[PBE] Fe₂CoNi (Pmmm), Pt_Co, 25% Pt: lattice parameter a = 2.553 Å, lattice parameter b = 3.573 Å, lattice constant c = 5.125 Å, mean distance between the dopant and its 12 nearest neighbours = 2.586 Å, relative variation of the volume per atom = 3.207 %
[r2SCAN] CoNiAl2 (P21): lattice parameter a = 4.562 Å, lattice parameter b = 4.556 Å, lattice constant c = 4.569 Å, theoretical density = 6.001 g/cm3, average nearest-neighbor distance ⟨d_NN⟩ = 2.375 Å, β (conventional cell) = 90.29 degrees
[r2SCAN] SnGe2O6 (C2/c): lattice parameter a = 9.998 Å, lattice parameter b = 9.057 Å, lattice constant c = 5.606 Å
[r2SCAN] InAlAs2 (P-3m1): lattice parameter a = 3.866 Å, lattice constant c = 6.399 Å
[PBEsol] SiC (P3m1), B substituting for C (site 4 of 5), 1 in 20: lattice parameter a = 3.087 Å, lattice constant c = 12.68 Å, mean distance between the dopant and its 4 nearest neighbours = 1.946 Å, relative variation of the volume per atom = 1.083 %
[r2SCAN] Sn5C4Ge (R3m): lattice parameter a = 3.686 Å, lattice constant c = 46.39 Å, theoretical density = 6.520 g/cm3, average nearest-neighbor distance ⟨d_NN⟩ = 2.231 Å, closest atom–atom distance = 2.191 Å
[r2SCAN] Cd2Zn2S3Te (P3m1), In substituting for Zn (next to 4 S), 25% In: lattice parameter a = 4.156 Å, lattice constant c = 13.89 Å, mean distance between the dopant and its 4 nearest neighbours = 2.633 Å, relative variation of the volume per atom = 5.649 %
[PBEsol] Mg₃ZnS₂Te₂ (Cmm2): lattice parameter a = 8.404 Å, lattice parameter b = 8.523 Å, lattice constant c = 5.894 Å
[PBE] YHfZr₂ (Pmm2): lattice parameter a = 3.308 Å, lattice parameter b = 5.207 Å, lattice constant c = 5.797 Å, theoretical density = 7.481 g/cm3, average nearest-neighbor distance ⟨d_NN⟩ = 3.190 Å, mean nearest-neighbour (NN) distance of zirconium for a coordination number of 12 = 3.283 Å
[PBEsol] CuAl2O2S2 (Imma), As substituting for S, 1 in 8: lattice parameter a = 5.851 Å, lattice parameter b = 7.251 Å, lattice constant c = 8.602 Å, mean distance between the dopant and its 5 nearest neighbours = 2.444 Å, relative variation of the volume per atom = 1.140 %
[PBE] WZ AlAs: lattice parameter a = 4.042 Å, theoretical density = 3.602 g/cm3, average nearest-neighbor distance ⟨d_NN⟩ = 2.478 Å, mean nearest-neighbour (NN) distance of aluminum for a coordination number of 4 = 2.480 Å; vs lab value: AlAs (cubic, F-43m): density = 3.76 g/cm³ (300 K)
[PBEsol] Ge₂Si (Cm): lattice parameter a = 6.854 Å, lattice parameter b = 11.88 Å, lattice constant c = 3.957 Å
[PBE+D3(BJ)] NbMoS₄ (P6̄m2): lattice parameter a = 3.226 Å, lattice constant c = 11.97 Å
[PBEsol] Ga₅BAs₆ (P3m1), Mg_B, 1 in 4: lattice parameter a = 3.971 Å, lattice constant c = 19.28 Å, mean nearest-neighbor distance d_NN of the dopant site = 2.537 Å, relative variation of the volume per atom = 2.148 %
[PBEsol] TaNbC2 (P4/mmm): lattice parameter a = 3.145 Å, lattice constant c = 4.441 Å, theoretical density = 11.26 g/cm3, average nearest-neighbor distance ⟨d_NN⟩ = 2.221 Å, closest atom–atom distance = 2.221 Å
[PBE] InGaAlAs₃ (P3m1), Zn_Al, 11.1% Zn: lattice parameter a = 4.153 Å, lattice constant c = 10.24 Å, mean distance between the dopant and its 4 nearest neighbours = 2.499 Å, relative variation of the volume per atom = -0.376 %
[r2SCAN] scheelite-type LuVO4 (I41/a): lattice parameter a = 4.982 Å, lattice constant c = 11.00 Å, theoretical density = 7.053 g/cm3, average nearest-neighbor distance ⟨d_NN⟩ = 1.825 Å, closest atom–atom distance = 1.729 Å; vs lab value: LuVO4 (zircon type, I41/amd): density = 6.23 g/cm³
[PBE] HfZrCu₂Si₄ (P4mm), Ge_Si (site 1 of 3), 1 in 16: lattice parameter a = 3.706 Å, lattice constant c = 9.047 Å, mean distance between the dopant and its 4 nearest neighbours = 2.493 Å, relative variation of the volume per atom = 0.469 %
[rev-vdW-DF2] Mo₂SSe₃ (P3m1): lattice parameter a = 3.268 Å, lattice constant c = 12.86 Å
[r2SCAN] Ga₃AlP₂As₂ (P1), Pb_Al, 1 in 4: lattice parameter a = 3.976 Å, lattice parameter b = 6.880 Å, lattice constant c = 6.864 Å, mean distance between the dopant and its 4 nearest neighbours = 2.704 Å, relative variation of the volume per atom = 2.828 %
[r2SCAN+D3(BJ)] HfNbS₄ (P3̄m1), Bi_S (next to 3 Nb), 6.25% Bi: lattice parameter a = 3.505 Å, lattice constant c = 12.06 Å, mean distance between the dopant and its 3 nearest neighbours = 2.960 Å, relative variation of the volume per atom = 3.203 %
[PBEsol] BaPtSi₃ (I4mm): lattice parameter a = 4.391 Å, lattice constant c = 9.944 Å; vs lab value: a = 4.409 Å (X-ray powder diffraction)
[PBEsol] Ta₂NbSi₆ (C222): lattice parameter a = 4.769 Å, lattice parameter b = 8.263 Å, lattice constant c = 6.566 Å
[PBEsol] MgCdZn₂S₄ (Amm2): lattice parameter a = 3.905 Å, lattice parameter b = 7.794 Å, lattice constant c = 11.20 Å